Computed values

Bi2GeMoO8 (#11) / hybrid DFT (HSE06) / calculated minimum vertical gap between the valence and conduction bands 4.32 eV
Ti2AuGa5 (#123) / DFT (r2SCAN) / modulus of rigidity 52 GPa / E 136 GPa
CaBPO5 (#152) / DFT (r2SCAN) / bulk modulus B0 107 GPa
Ca4Ir6O19 (I23), (100) surface / DFT (r2SCAN) / workfunction 5.28 eV
LiScZrSn2Ta2O13 (#4) / hybrid DFT (HSE06) / average volume per atom 11.6 Å^3/atom
V7Ir (#139) / DFT (r2SCAN) / average energy of a set of vacancies 2.33 eV
cubic CdSe (#216) / DFT (r2SCAN) / average volume per atom 28.8 Å^3/atom [lab value: CdSe (P63mc): volume = 28.05 Å³/atom (diffraction)]
Al3VO6 (P-1) / r²SCAN+U / heat of formation -3.15 eV/atom
Ni2SiP (#61) / DFT (r2SCAN) / average volume per atom 12.3 Å^3/atom
WRh4Zn3(100) surface (#123) / DFT (r2SCAN) / r2SCAN E_ads(H2, molecular) -0.64 eV
Ni4Sn3 (#6) / DFT (r2SCAN) / theoretical density 9.02 g/cm3 / energy above the convex hull of competing phases 7 meV per atom / atomisation energy per atom 4.27 eV/atom / N(EF) 0.55 per eV per atom
Ge3Te2O12 (R-3) / hybrid DFT (HSE06) / heat of formation -1.25 eV/atom
Cs4Li4Cu2Ga2Se5S3 (#1), neutral Ga monovacancy (V_Ga) / DFT (r2SCAN) (remark: unsure) / change in net magnetic moment per vacancy 0.00 μ_B
MgSb2O4 (#135), ion: Cu, by: interstitial, directions: 1 / a search for hops corrected in HSE06 (with a learned potential, which alone relaxed some or all structures) / HSE06 diffusion barrier for interstitial copper along the most favourable path 0.27 eV
Fe2Cr3O12 (#15) / r²SCAN+U+rVV10 / magnetic moment 0.00 μB/atom
α-LiGaO2 (#166) / DD-r²SCANH with spin-orbit coupling / calculated band gap Eg 7.60 eV [lab value: LiGaO2 (Pna21): band gap = 5.2 eV]
La18InSn4VO36 (P3) / DFT (r2SCAN) / magnetic moment 0.00 μB/atom
CaWO4 (I41/a) / hybrid DFT (HSE06) / calculated minimum vertical gap between the valence and conduction bands 5.71 eV
AgNpO4 (#166), He interstitial (He_i) / DFT (r2SCAN) / binding energy of an extra helium atom to the host lattice -0.66 eV / relaxation volume Ω_rel of an interstitial helium atom 4.5 Å3 / net cell magnetic moment change ΔM for one added He atom 0.00 μ_B
B2ONH (C2/m) / DFT (r2SCAN) / optical dielectric constant calculated with r2SCAN 2.73
Hf3C2P2 (P-3m1) / DFT (r2SCAN) / magnetic moment 0.00 μB/atom
ZrTaRu2 (Fm-3m), (331) surface / r²SCAN+rVV10 / workfunction 3.83 eV
Na2SeS (P-6m2), (10-10) surface / r²SCAN+rVV10 / specific surface energy 0.40 J m-2
Hf5B6 (#65) / DFT (r2SCAN) / theoretical density 11.97 g/cm3 / energy above the convex hull of competing phases 17 meV per atom / atomisation energy per atom 7.13 eV/atom / N(EF) 0.31 per eV per atom